DFT results

Y₆As₂SbBi₃ in #12 (under 4 GPa) was studied in DFT (r2SCAN), where its V/N equals 27.3 Å³/atom.
Within MACE-MPA-0 (machine-learned potential), tetragonal Cr₂B (biaxial ε_∥ = +2%, (001) plane) is found to have a V/N of 9.7 Å³/atom. As measured, unstrained Cr2B (I4/mcm) has a volume of 9.67 Å³/atom (diffraction).
Within DFT (r2SCAN), PbSn₄CdSe₆ in #10 is found to have a V/N of 27.0 Å³/atom.
Within DFT (PBEsol), PdNi5Te6Se2 in R3m (+2% biaxial strain in the (0001) plane) is found to have a V/N of 20.9 Å³/atom.
Sr₃HfTiO₇ in #107 was studied in MACE-MPA-0+D3(BJ) (machine-learned potential), where its V/N equals 13.9 Å³/atom.
Within WC, Ce2CoNiN in P4/mmm is found to have a V/N of 16.9 Å³/atom.
Within hybrid DFT (HSE06), ordered Cd₀.₂Hg₀.₈Se₀.₆S₀.₂Te₀.₂ in #20 (biaxial ε_∥ = +1%, (010) plane) is found to have a V/N of 29.9 Å³/atom.
Within DFT (LDA), TaPd in #221 is found to have a V/N of 15.8 Å³/atom.